Calculated properties

r²SCAN gives the La-Pt-Bi compound La3Pt3Bi4 in I-43d (ε_biax = +2% in the (001) plane) a D_calc of 11.20 g cm⁻³, a mean nearest-neighbour distance of 2.942 Å, a distance from bismuth to the closest atom in its first coordination shell of 2.861 Å, a maximum first-shell Bi–neighbour separation r_max of 2.896 Å and a (001) out-of-plane strain of -2.101 %. GGA-PBEsol gives B2 MnNi in Pm-3m (-1% [001] uniaxial strain) a mean atomic volume of 11.8 Å3/atom. In experiments on unstrained MnNi (Pm-3m), the volume is 13.23 Å³/atom (diffraction). SevenNet-l3i5 (machine-learned potential) predicts that GeSiC in P-3m1 (remark: doubtful: it includes the strain energy of another functional's geometry) has an E_f of 0.15 eV atom⁻¹. r2SCANh predicts that Cs2NaScCl6 in P4/mmm (P4/mmm order with 67% unlike pairs) has a calculated band gap of 4.50 eV. r²SCAN gives Mg2O6SbY in R3 an E_f of -2.81 eV atom⁻¹. optB86b-vdW gives AuCd-type IrMo a mean atomic volume of 14.8 Å3/atom. Experimentally, it has a volume of 14.64 Å³/atom (diffraction). r²SCAN gives the potassium indium bismuth iodide K2InBiI6 in R3 an electron effective mass m* of 0.36 m_0. GW (G0W0 from r2SCAN) gives tetragonal barium tungstate (-1.2% [001] uniaxial strain) a calculated lowest direct band-gap energy E_dir of 7.250 eV. LDA gives Bi3O in P63/mcm (remark: doubtful: it includes the strain energy of another functional's geometry) an E_f of -0.38 eV atom⁻¹. r²SCAN gives the scandium manganese germanide ScMn2Ge4 in I4/mmm an E_f of -0.14 eV atom⁻¹. HSE06 predicts that Cd3Zn3SSe5 in P3m1 has an electron effective mass m* of 0.13 m_0. HSE06 predicts that CuAgSbO3 in Pc (at 10 GPa) (remark: doubtful) has a hole effective mass mh* harmonically averaged over directions of 2.525 m_0. HSE06 gives the Rh-Au compound RhAu5 in C2/m a density of states within about 0.2 eV of the Fermi energy of 0.406 states/eV per atom. SCAN predicts that the indium gold antimonide InAu2Sb in P4/mmm (+1% [100] uniaxial strain) has a density of states within about 0.2 eV of the Fermi energy of 0.364 states/eV per atom and an average vF of 11.36 10⁵ m/s. r²SCAN gives the Ti-Cr-Os-Ru compound Ti6CrOsRu4 in Immm a net magnetization of 0.12 Bohr magnetons per atom. r²SCAN predicts that the Nb-Ru-Ni compound NbRu2Ni in P4/mmm (ε_biax = -3.6% in the (100) plane) has a density of states within about 0.2 eV of the Fermi energy of 0.786 states/eV per atom, an average vF of 4.464 10⁵ m/s, a strain energy of 52.61 meV atom⁻¹ and a direction-averaged in-plane stress σip (positive for tension) of -17.65 GPa. HSE06 predicts that Cu2HfSSe2 in C2/m (uniaxial [010] strain of +2.4%, laterally clamped) has a calculated band gap of 1.65 eV. MACE-MPA-0 (machine-learned potential) predicts that La2ScO2 in I4/mmm (remark: doubtful: it relaxed to a cell whose proportions differ from the given one's by over 8%) has a bulk elastic modulus of 36 GPa. RPA@r2SCAN predicts that CClN in R3m has an E_f of 0.36 eV atom⁻¹. rev-vdW-DF2 predicts that SbSe in P-3m1 has a D_calc of 5.994 g cm⁻³, a mean nearest-neighbour distance of 2.873 Å, a unit cell dimension a of 4.119 Å, a cell length c of 22.71 Å and an average first-shell bond length around the Se site of 2.923 Å. GGA-PBEsol gives As3Mg2Ni10P in C2 a unit cell dimension a of 7.416 Å, a unit-cell parameter b of 9.029 Å, a cell length c of 6.889 Å, a D_calc of 7.250 g cm⁻³, a mean nearest-neighbour distance of 2.299 Å and a conventional-cell β of 117.7 degrees. r²SCAN gives the Ti-Cu-Al compound Ti2CuAl2 in I4mm (ε_biax = +1% in the (001) plane) a density of states within about 0.2 eV of the Fermi energy of 0.604 states/eV per atom, a strain energy of 1.403 meV atom⁻¹ and a direction-averaged in-plane stress σip (positive for tension) of 1.747 GPa. GGA-PBEsol gives the Ti-Co-Ag compound Ti6CoAg in I4/mmm a density of states within about 0.2 eV of the Fermi energy of 1.093 states/eV per atom. MEAM (force field) predicts that the Fe-Co compound Fe7Co3 in P3m1 has a lowest optical-branch frequency at the BZ center (negative for an imaginary mode) of 37.29 cm-1. GGA-PBEsol gives the calcium ruthenium copper oxide Ca2RuCu3O6 in C2/m an E_f of -1.52 eV atom⁻¹. TASK gives C9H8BrNO in P-1 a calculated band gap of 3.42 eV. PBEsol+DMFT gives the Ti-Fe-Co compound Ti2FeCo in P4/mmm (using the Ti2FeIr cell parameters) a largest screened d-shell local moment in the paramagnetic phase of 0.475 μB, a maximum instantaneous local moment of a d shell of 1.727 μB and a m*/m_band of 1.648. optB86b-vdW gives CO2 in Pbcn a mean atomic volume of 14.3 Å3/atom. Measurements on CO2 (Pa-3) find a volume of 14.82 Å³/atom (150 K, diffraction). vdW-DF-C09 gives Sn2Pb2SeTe3 in P3m1 (remark: doubtful: it includes the strain energy of another functional's geometry) an E_f of -0.17 eV atom⁻¹. LDA predicts that Heusler TiCo2Sn in Fm-3m (-1.5% biaxial strain in the (110) plane) has a density of states within about 0.2 eV of the Fermi energy of 0.968 states/eV per atom, an average vF of 1.862 10⁵ m/s, a spin polarization P close to the Fermi level of -17.37 % and a maximum local spin moment of 0.678 μB. In the lab, unstrained TiCo2Sn (Fm-3m) shows an ordered moment of 1.03 μB (for Co, Moment per Co). SCAN predicts that AlIn5N4P2 in P3m1 has a density of states within about 0.4 eV of the Fermi energy of 0.081 states/eV per atom. GW (G0W0 from HSE06) gives AgGaS2 in P3m1 a calculated band gap of 2.08 eV. Measurements on AgGaS2 (chalcopyrite, I-42d) find a band gap of 2.63 eV (direct).